Computed values

Sr₂ZrRuO₆ [No. 87] (+2.4% uniaxial strain along [001]) was studied in DFT-PBEsol, where its unit-cell parameter a equals 5.593 Å, its c lattice constant equals 8.266 Å, its density equals 5.952 g/cm³, its average nearest-neighbour interatomic distance equals 2.117 Å, its distance from zirconium to the closest atom in its first coordination shell equals 2.056 Å and its largest Zr–ligand distance in the first coordination shell equals 2.114 Å.

In₇NP₃As₃ [No. 44] (+0.75% biaxial strain in the (001) plane) was studied in DFT-PBEsol, where its mean atomic volume equals 25.0 Å3/atom.

ordered Sn₀.₅Ge₀.₅S [No. 123] was studied in DFT (LDA), where its mean atomic volume equals 21.1 Å3/atom.

Within DFT-r2SCAN, PbWO₅ [No. 6] is found to have a mean atomic volume of 13.8 Å3/atom.

Within DFT-PBE, Rh₅Ni₃ [No. 35] is found to have a mean atomic volume of 13.0 Å3/atom.

Within PET-OMat-S (machine-learned potential), ZrTiGe2Si2 [C2] (+3% biaxial strain in the (001) plane, other dimensions held) is found to have an energy relative to the unstrained structure of 21.81 meV per atom and a ⟨σ∥⟩ (tension positive) of 6.599 GPa.

SbNbBi2Cl2 [P3m1] was studied in DFT-r2SCAN, where its near-Fermi-level density of states (DOS, window half-width ≈ 0.2 eV) equals 0.522 states/eV per atom.

Within DFT-r2SCAN, SnSi5 [P-6m2] (on the lattice of GeSi5) is found to have a near-Fermi-level density of states (DOS, window half-width ≈ 0.4 eV) of 0.093 states/eV per atom.

Within DFT-r2SCAN, Ca₃ZrCAs₂ [No. 187] is found to have a mean atomic volume of 24.4 Å3/atom.

Pt₁₀Zn₃Sn₃ [No. 38] was studied in rev-vdW-DF2 (remark: doubtful: it includes the strain energy of another functional's geometry), where its formation energy equals -0.27 eV/atom.

Experiment gives PtS (P42/mmc) a volume of 18.36 Å³/atom (diffraction). Within GFN1-xTB (tight binding), PtS [P42/mmc] (remark: doubtful: it relaxed to a cell whose proportions differ from the given one's by over 8%) is found to have a mean atomic volume of 18.6 Å3/atom.

HfSnS4 [P2/m] was studied in PBE+D3(BJ) (remark: without LO-TO splitting), where its highest optical phonon frequency at Γ equals 325 1/cm.

Pt3PdGeSi3 [Pm] (-1.2% uniaxial strain along [010]) was studied in DFT-PBE, where its near-Fermi-level density of states (DOS, window half-width ≈ 0.2 eV) equals 0.241 states/eV per atom.

ruthenium monosilicide (RuSi) [No. 225] was studied in PET-OMat-S (machine-learned potential), where its mean atomic volume equals 14.6 Å3/atom.

Within mBJ, Li₂InBiS₄ [No. 12] is found to have a CBM effective mass of 0.89 mₑ.

InGa₃N₃Sb [No. 25] was studied in DFT-PBE, where its density equals 6.306 g/cm³, its average nearest-neighbour interatomic distance equals 2.134 Å, its unit-cell parameter a equals 3.286 Å, its unit-cell edge length b equals 7.865 Å, its c lattice constant equals 4.969 Å and its average nearest-neighbor distance at the 4-coordinate N site equals 2.070 Å.

Within PBE+D3, zinc-blende ZnS is found to have an energy per atom referenced to form 1 in space group P63mc of -2.03 meV per atom.

hexagonal tungsten carbide (+3.6% shear strain between [1-100] and [11-20]) was studied in SevenNet-0 (machine-learned potential), where its lowest zone-center optical phonon frequency (negative if imaginary) equals 399.6 1/cm.

Within DFT-r2SCAN, a two-dimensional structure of antimony triiodide (SbI₃) (+1.6% biaxial strain in its plane) (remark: without LO-TO splitting) is found to have a highest optical phonon frequency at Γ of 174 1/cm.

Within MACE-MPA-0 (machine-learned potential), Co₂AgAl [No. 187] is found to have a mean atomic volume of 13.4 Å3/atom.

AgIn [P-6m2] (+4.5% biaxial strain in the (0001) plane) was studied in DFT-PBEsol, where its lowest zone-center optical phonon frequency (negative if imaginary) equals 81.49 1/cm.

Experiment gives unstrained SnO (P4/nmm) a volume of 17.48 Å³/atom (diffraction). α-tin monoxide (+1.2% biaxial strain in the (001) plane) was studied in PBE+D3, where its mean atomic volume equals 18.7 Å3/atom.

DyFe₆Al₆ [No. 71] was studied in DFT-PBE, where its formation energy equals -0.39 eV/atom.

When Pd (Fm-3m) is measured, the volume is 14.71 Å³/atom (diffraction). Pd [Fm-3m] was studied in DFT-r2SCAN, where its mean atomic volume equals 15.0 Å3/atom.